Sr3CaTi4O12 [C2] was studied in hybrid DFT (HSE06), where its magnetic moment per atom equals 0.0 μ_B/atom.
Within DFT (r2SCAN), Nb2Cr2C3 [C2/m] is found to have a largest atomic magnetic moment of 1.04 Bohr magnetons, a spontaneous magnetization of 0.00 T, an abs(P(EF)) of 0.00 % and a ferromagnetic stabilization energy relative to the lowest competing magnetic order of -41 meV per magnetic atom.
Bi2GeO5 [Cmc21] was studied in r²SCAN+rVV10, where its ΔHf equals -1.6 eV/atom.
Within DFT (r2SCAN), ReAlGe [P4/nmm] is found to have a bulk modulus of 206 GPa.
Hg2BeTe3 [Cmc21] was studied in strained cells' levels (r²SCAN, without spin-orbit coupling), where its deformation potential Ξ of the conduction band equals 6.1 eV.
Zn3Ta2O8 [C2/c] was studied in DFT (r2SCAN), where its volume equals 11 Å3/atom. Experimentally, it has a volume of 12.26 Å³/atom (diffraction).
Within DFT (r2SCAN), the (100) surface of TlICl4 [I4/mcm] is found to have a surface energy per unit area of 0.1 J/m^2.
Within r²SCAN+rVV10, CdInAlSe4 [I-4] is found to have a bulk modulus of 36 GPa.